Simulation summary

In₂Li₂STe₃ [C2, monoclinic], I substituting for Te (I_Te) (site 1 of 2), site fraction 1/12 | WC | theoretical widest band gap in the vicinity of the Fermi level: 1.177 eV | theoretical gap between the highest occupied and lowest unoccupied levels: 0.000 eV
HfTiO₄ (hafnium titanate) [Pnc2, orthorhombic], Sc substituting for Ti (Sc_Ti), site fraction 1/4 | HSE06 hybrid DFT | theoretical widest band gap in the vicinity of the Fermi level: 4.198 eV | theoretical gap between the highest occupied and lowest unoccupied levels: 0.000 eV | total spin magnetic moment of the cell: 1 μ_B | max. atomic spin moment m_s: 0.274 μ_B [observed: HfTiO4 (orthorhombic, Pbcn): optical gap = 3.42 eV (film, as deposited, indirect allowed transition, XPS Hf:Ti 0.48:0.52, optical absorption)]
Mg₃Nb₆O₁₁ [P3̄m1, trigonal] | vdW-DF2 | theoretical widest band gap in the vicinity of the Fermi level: 0.350 eV | theoretical gap between the highest occupied and lowest unoccupied levels: 0.350 eV
WMoS4 [P-6m2], Bi substituting for S (next to 3 Mo), 1 in 16 | DFT (PBEsol) | theoretical widest band gap in the vicinity of the Fermi level: 0.788 eV | theoretical gap between the highest occupied and lowest unoccupied levels: 0.000 eV [observed: undoped WMoS4 (alloy, P63/mmc): band gap = 1.4 eV (photoluminescence at ambient conditions)]
As₃SbTe₆ [P2₁/m, monoclinic], S substituting for Sb (S_Sb), site fraction 1/4 | r2SCAN+rVV10 | theoretical widest band gap in the vicinity of the Fermi level: 0.407 eV | theoretical gap between the highest occupied and lowest unoccupied levels: 0.000 eV
Mg3Zn5S7Se [P3m1], neutral Mg-on-Zn antisite (site 1 of 5), 48-atom cell | r2SCAN meta-GGA | theoretical widest band gap in the vicinity of the Fermi level: 2.399 eV | theoretical gap between the highest occupied and lowest unoccupied levels: 2.399 eV
enargite-type copper(I) tetrathiophosphate, Fe substituting for P (Fe_P), site fraction 1/4 | rMS-RPBEl | theoretical widest band gap in the vicinity of the Fermi level: 0.267 eV | theoretical gap between the highest occupied and lowest unoccupied levels: 0.000 eV
Ge₂O₈TiZr [Cmm2, orthorhombic] | evGW@r2SCAN | theoretical widest band gap in the vicinity of the Fermi level: 4.447 eV | theoretical gap between the highest occupied and lowest unoccupied levels: 4.447 eV
CdHg₂MgS₄ [I4̄2m, tetragonal] | HISS | theoretical widest band gap in the vicinity of the Fermi level: 2.137 eV | theoretical gap between the highest occupied and lowest unoccupied levels: 2.137 eV
CaCl₂Cs₂I₂ [I4/mmm, tetragonal], Te substituting for Cl (Te_Cl), site fraction 1/10 | r2SCAN meta-GGA | theoretical widest band gap in the vicinity of the Fermi level: 3.361 eV | theoretical gap between the highest occupied and lowest unoccupied levels: 0.814 eV
MgCd3Zn2O6 [R3], neutral O vacancy (site 4 of 4), 24-atom cell | DFT (PBEsol) | theoretical widest band gap in the vicinity of the Fermi level: 0.768 eV | theoretical gap between the highest occupied and lowest unoccupied levels: 0.768 eV
α-trizinc divanadate, C substituting for Zn (C_Zn) (site 2 of 2), site fraction 1/6 | HSE06 hybrid DFT (remark: doubtful) | theoretical widest band gap in the vicinity of the Fermi level: 2.514 eV [observed: undoped Zn3V2O8 (Cmce): band gap = 2.96 eV (powder, UV-vis absorption edge with integrating sphere)]
Ge₂HfO₈Ti [Imm2, orthorhombic], neutral O vacancy defect (v_O) (site 2 of 4), 24-atom host supercell | DD-RSH-CAM | theoretical widest band gap in the vicinity of the Fermi level: 2.953 eV | theoretical gap between the highest occupied and lowest unoccupied levels: 2.953 eV
B₂CsO₆Ta [Pmn2₁, orthorhombic], Ga substituting for B (Ga_B), 25% Ga-doped | PBE0 | theoretical widest band gap in the vicinity of the Fermi level: 5.559 eV | theoretical gap between the highest occupied and lowest unoccupied levels: 5.559 eV
BiRuF6 [R-3] | HSE06 hybrid DFT (remark: doubtful: it relaxed to a cell whose proportions differ from the given one's by over 8%) | theoretical widest band gap in the vicinity of the Fermi level: 2.580 eV | theoretical gap between the highest occupied and lowest unoccupied levels: 2.580 eV | max. atomic spin moment m_s: 0.746 μ_B
Br₃Ca₃Sb [Pm3̄m, cubic] | DD-RSH-CAM | theoretical widest band gap in the vicinity of the Fermi level: 3.059 eV | theoretical gap between the highest occupied and lowest unoccupied levels: 3.059 eV
Ag2SO3 [P21/c], Bi substituting for S, 1 in 8 | DFT (PBEsol) (remark: doubtful: the moment doesn't fit the electron count, so bands are partly filled on this k-mesh) | theoretical widest band gap in the vicinity of the Fermi level: 1.806 eV | theoretical gap between the highest occupied and lowest unoccupied levels: 0.000 eV [observed: undoped Ag2SO3 (P21/c): optical gap = 3.31 eV (powder, UV-vis diffuse reflectance)]
3R-CuO₂Y, Nb substituting for Cu (Nb_Cu), 14.3% Nb-doped | DD-RSH-CAM (remark: doubtful: the cells may differ in a second way, such as a distortion that only some of them made, so their differences needn't come from the stated change) | theoretical widest band gap in the vicinity of the Fermi level: 1.868 eV | theoretical gap between the highest occupied and lowest unoccupied levels: 1.868 eV | max. atomic spin moment m_s: 0.854 μ_B [observed: undoped CuO2Y (phase not stated): optical gap = 3.5 eV]
CdNa₂O₄Ti [I4̄, tetragonal] | HISS | theoretical widest band gap in the vicinity of the Fermi level: 5.210 eV | theoretical gap between the highest occupied and lowest unoccupied levels: 5.210 eV
In6AlP7 [R3m] | B3LYP | theoretical widest band gap in the vicinity of the Fermi level: 1.917 eV | theoretical gap between the highest occupied and lowest unoccupied levels: 1.917 eV
CaCdHP [P6₃mc, hexagonal] | DFT (PBEsol) | theoretical widest band gap in the vicinity of the Fermi level: 1.009 eV | theoretical gap between the highest occupied and lowest unoccupied levels: 1.009 eV
BrNaO₂ [P2₁/c, monoclinic], Cl substituting for Br (Cl_Br), 12.5% Cl-doped | DFT (PBEsol) | theoretical widest band gap in the vicinity of the Fermi level: 1.874 eV | theoretical gap between the highest occupied and lowest unoccupied levels: 1.874 eV
CdZrF₆ (cadmium hexafluorozirconate) [Fm3̄m, cubic], neutral F self-interstitial (Fᵢ), 32-atom host supercell | r2SCAN meta-GGA | theoretical widest band gap in the vicinity of the Fermi level: 6.815 eV | theoretical gap between the highest occupied and lowest unoccupied levels: 0.000 eV
BeLi₂Se₄Si [I4̄, tetragonal] | HSE06 hybrid DFT | theoretical widest band gap in the vicinity of the Fermi level: 3.581 eV | theoretical gap between the highest occupied and lowest unoccupied levels: 3.581 eV
Bi₂CaO₆ [P4₂/mnm, tetragonal], neutral O vacancy defect (v_O) (site 1 of 2), 36-atom host supercell | HSE06 hybrid DFT | theoretical widest band gap in the vicinity of the Fermi level: 0.276 eV | theoretical gap between the highest occupied and lowest unoccupied levels: 0.276 eV | total spin magnetic moment of the cell: 0.000 μ_B | max. atomic spin moment m_s: 0.000 μ_B
scheelite-type calcium molybdenum oxide [I4₁/a, tetragonal], Fe substituting for Ca (Fe_Ca), site fraction 1/4 | r2SCAN meta-GGA (remark: doubtful) | theoretical widest band gap in the vicinity of the Fermi level: 2.082 eV [observed: undoped CaMoO4 (I41/a): band gap = 4.76 eV (single crystal, optical absorption edge)]
double perovskite La₂MgO₆Ti, Br substituting for O (Br_O) (site 3 of 3), site fraction 1/24 | SCAN+rVV10 | theoretical widest band gap in the vicinity of the Fermi level: 3.560 eV | theoretical gap between the highest occupied and lowest unoccupied levels: 0.000 eV
Ba₂LaO₆Ru [R3̄, rhombohedral], Lu substituting for Ba (Lu_Ba), site fraction 1/6 | WC (remark: not the ground state) | theoretical widest band gap in the vicinity of the Fermi level: 1.428 eV | theoretical gap between the highest occupied and lowest unoccupied levels: 0.000 eV
alpha-cristobalite germanium oxide, neutral Ge vacancy defect (v_Ge), 24-atom host supercell | r2SCAN meta-GGA | theoretical widest band gap in the vicinity of the Fermi level: 1.688 eV | theoretical gap between the highest occupied and lowest unoccupied levels: 1.688 eV [observed: undoped GeO2 (rutile, P42/mnm): band gap = 4.68 eV (10 K, optical absorption)]
As₃BGaIn [Imm2, orthorhombic], Al substituting for In (Al_In), site fraction 1/5 | r2SCAN0 | theoretical widest band gap in the vicinity of the Fermi level: 1.681 eV | theoretical gap between the highest occupied and lowest unoccupied levels: 1.681 eV
AlCoGd₃S₇ [P6₃, hexagonal] | HSE06 hybrid DFT | theoretical widest band gap in the vicinity of the Fermi level: 1.492 eV | theoretical gap between the highest occupied and lowest unoccupied levels: 0.152 eV | max. atomic spin moment m_s: 7.025 μ_B
Ba₃O₉Y₄ [R3, rhombohedral], La substituting for Ba (La_Ba) (site 3 of 3), 11.1% La-doped | revM06 | theoretical widest band gap in the vicinity of the Fermi level: 4.385 eV | theoretical gap between the highest occupied and lowest unoccupied levels: 1.717 eV | total spin magnetic moment of the cell: 1 μ_B | max. atomic spin moment m_s: 0.051 μ_B [observed: undoped Ba3O9Y4 (R3): band gap = 5.59 eV (powder, diffuse reflectance)]